Computed values

We ran r²SCAN on Fe4WV3Zr4 (Amm2, orthorhombic) and found that its maximum integrated spin magnetization within an atomic sphere is 2.60 Bohr magnetons and its energy by which the best altermagnetic configuration is favored over the best non-altermagnetic one is -218 meV per magnetic atom. When SnRhCoSc (F-43m, cubic) is calculated with r²SCAN, the maximum integrated spin magnetization within an atomic sphere is 1.53 Bohr magnetons. When RuPtO4 (P21/c, monoclinic) is calculated with r²SCAN, the maximum integrated spin magnetization within an atomic sphere is 0.90 Bohr magnetons and the energy by which the best altermagnetic configuration is favored over the best non-altermagnetic one is -19 meV per magnetic atom. We ran r²SCAN+U on YVO3 (Imma) and found that its maximum integrated spin magnetization within an atomic sphere is 1.50 Bohr magnetons and its energy by which the best altermagnetic configuration is favored over the best non-altermagnetic one is -44 meV per magnetic atom. When YVO3 (low-temperature perovskite phase (below 75 K), Pnma) is measured, the ordered moment is 1.72 μB (single crystal, for V, neutron diffraction magnetic refinement).